Calculated properties

PBE gives TiSi2O6 [C2] (remark: doubtful) an electron effective mass of 5.14 electron masses. PBEsol gives In2MnFeO6 [P-6m2] (+3% biaxial strain in the (0001) plane, other dimensions held) a largest spin moment on one atom of 3.940 μB and a mean in-plane stress, positive in tension of 10.93 GPa. LDA predicts that InGa5As5Sb [P3m1] has a density of 5.548 g/cm³, a mean distance to the nearest neighbour of 2.463 Å, a lattice constant a of 4.058 Å, a lattice constant c of 20.14 Å and a mean distance from the As site to its 4 nearest neighbours of 2.483 Å. PET-OMAD-S (machine-learned potential) predicts that vacancy-ordered double perovskite K2TiCl6 [Fm-3m] (+0.8% uniaxial strain along [110]) has an energy relative to the unstrained cell of 0.106 meV/atom and a uniaxial stress, positive in tension of 0.158 GPa. PBE gives Fe6PtPd5 [P4/mmm] (-2.4% uniaxial strain along [100]) a calculated band gap of 0.00 eV. SevenNet-0 (machine-learned potential) gives Pt2NiCu [P-6m2] a formation energy of -0.07 eV per atom. Experiment gives Cs3Sb (alloy, Fd-3m) a band gap of 1.6 eV (300 K). PBEsol+D3(BJ) predicts that cubic Cs3Sb [Fm-3m] has a calculated smallest direct gap of 1.089 eV. When Si (Fd-3m) is measured, the volume is 20.02 Å³/atom (298 K, diffraction). r²SCAN gives diamond cubic Si [Fd-3m] a volume of 20.1 Å³ per atom. r²SCAN predicts that MgNi4S6 [R-3] (-1% uniaxial strain along [0001]) has a lattice constant a of 5.891 Å, a lattice constant c of 16.03 Å, a density of 4.668 g/cm³, a mean distance to the nearest neighbour of 2.312 Å, a shortest distance from S to its first shell of neighbours of 2.291 Å and a longest distance from S to its first shell of neighbours of 2.475 Å. PBEsol predicts that hexagonal LaBr3 [P63/m] has a static dielectric constant of 9.6. LDA gives ZrMoO5 [I4mm] (remark: doubtful: it includes the strain energy of another functional's geometry) a formation energy of -2.72 eV per atom. PBE gives Er2Fe3Al9 [Cmcm] a formation energy of -0.42 eV per atom. PBEsol predicts that GeSi3 [Cm] (-3% biaxial strain in the (001) plane) (remark: doubtful: the gap is so narrow that the bands may be crossed or inverted) has a calculated band gap of 0.05 eV. vdW-DF-C09 predicts that B2 MgAg [Pm-3m] has a longitudinal speed of sound in a polycrystal of 4.532 km/s, a transverse speed of sound in a polycrystal of 2.453 km/s and an elastic Debye temperature of 312.3 K. MS2 gives Ni6Si2Ge [P-6] (remark: doubtful: it includes the strain energy of another functional's geometry) a formation energy of -0.42 eV per atom. PBE predicts that Ta2TiC3 [Immm] (-0.5% biaxial strain in the (010) plane) has a lattice constant a of 3.120 Å, a lattice constant b of 4.444 Å, a lattice constant c of 9.359 Å, a density of 11.41 g/cm³, a mean distance to the nearest neighbour of 2.193 Å and a shortest distance from Ti to its first shell of neighbours of 2.189 Å. PBEsol gives GePb3C3Sn [Pm] (+2% biaxial strain in the (100) plane, other dimensions held) a density of states within about 0.2 eV of the Fermi level of 0.194 states/eV per atom and a mean in-plane stress, positive in tension of 3.399 GPa. HSE06 predicts that a 2D form of VSSe has a calculated band gap of 0.97 eV. MACE-MPA-0 (machine-learned potential) predicts that BaSrSb [Imm2] has a volume of 40.7 Å³ per atom. vdW-DF-cx gives TaW2SnSe3S5 [P3m1] (+0.8% biaxial strain in the (0001) plane) (remark: doubtful: the result may owe much to the strain of another method's geometry) a density of states within about 0.4 eV of the Fermi level of 0.323 states/eV per atom. PBE gives wurtzite InN [P63mc] (+2.4% biaxial strain in the (0001) plane, other dimensions held) a mean distance to the nearest neighbour of 2.219 Å, a shortest distance from In to its first shell of neighbours of 2.219 Å and a longest distance from In to its first shell of neighbours of 2.224 Å. optB88-vdW gives InGaAlP3 [Imm2] (remark: doubtful: it includes the strain energy of another functional's geometry) a formation energy of -0.44 eV per atom. PBE gives MgHfO3 [R3c] a lowest optical phonon at the zone centre (negative if imaginary) of 152.7 cm⁻¹, a mean electronic relative permittivity of 4.048, a long-wavelength refractive index (mean over directions) of 2.012 and a birefringence (extraordinary less ordinary index) of -0.022. PBE predicts that HgZnS2 [P3m1] (+1.6% uniaxial strain along [0001]) has a lowest optical phonon at the zone centre (negative if imaginary) of 40.91 cm⁻¹. PBE gives layered alpha-LiAlO2 (+2.4% biaxial strain in the (0001) plane, other dimensions held) a lowest optical phonon at the zone centre (negative if imaginary) of 200.1 cm⁻¹ and a mean electronic relative permittivity of 3.146. r²SCAN gives AuYO2 [P4mm] (remark: doubtful) a density of states within about 0.2 eV of the Fermi level of 0.262 states/eV per atom. PBE predicts that wurtzite SnC [P63mc] (+1.5% biaxial strain in the (0001) plane, other dimensions held) has a lowest optical phonon at the zone centre (negative if imaginary) of 98.61 cm⁻¹. LDA predicts that a 2D form of WReS4 (+2% uniaxial strain along a shortest lattice vector, other dimensions held) has a density of states within about 0.2 eV of the Fermi level of 0.533 states/eV per atom, an energy relative to the unstrained cell of 3.322 meV/atom and a uniaxial stress, positive in tension of 1.831 N/m. PBE gives VSe [R-3m] a density of 5.889 g/cm³, a mean distance to the nearest neighbour of 2.644 Å, a lattice constant a of 3.880 Å, a lattice constant c of 8.431 Å and a mean distance from the Se site to its 6 nearest neighbours of 2.644 Å. PBE gives CdMgPt4 [P-6] a density of states within about 0.2 eV of the Fermi level of 0.461 states/eV per atom. PBE predicts that Na2CoSnO4 [C2/m] (-2% biaxial strain in the (001) plane) (remark: doubtful) has a hole mass (harmonic mean over directions) of 5.234 m_e. LDA predicts that PtNiSi2 [Pmc21] (-2% biaxial strain in the (010) plane) has a lattice constant a of 3.356 Å, a lattice constant b of 5.875 Å, a lattice constant c of 5.233 Å, a density of 9.977 g/cm³, a mean distance to the nearest neighbour of 2.297 Å and a shortest distance from Si to its first shell of neighbours of 2.272 Å.